GeScSbTe₄ in R3m, +0.8% (0001) biaxial strain by rev-vdW-DF2 (remark: doubtful) -> D(E) averaged from about 0.2 eV below to about 0.2 eV above EF 0.065 states/eV per atom
CuHgI₄ in P4̄m2 by vdW-DF2 -> V/N 40.6 Å³/atom
ordered SnS₁.₅Se₀.₅ in P3m1, +1.5% (0001) biaxial strain by rev-vdW-DF2 -> V/N 24.2 Å³/atom
GaAl₂Sb₂As in Imm2 by DFT (LDA) -> formation energy -0.20 eV atom⁻¹
Pb₄SSe₂Te in Pmmm by DFT (r2SCAN) -> elastic Debye temperature θD 202.8 K
Fe3GaO6 in R3, +1% biaxial strain in the (0001) plane by DFT (LDA) -> maximum spin magnetic moment on a single atom 3.655 μB
MnB₂ in P6/mmm by DFT (r2SCAN) (remark: not the ground state; doubtful) -> V/N 8.0 Å³/atom; vs observed: volume = 7.92 Å³/atom (diffraction)
ordered Mg₀.₃₇₅Zn₀.₆₂₅O in P3m1, under uniaxial strain of +1% in the [11̄00] direction by DFT (PBE) -> V/N 12.4 Å³/atom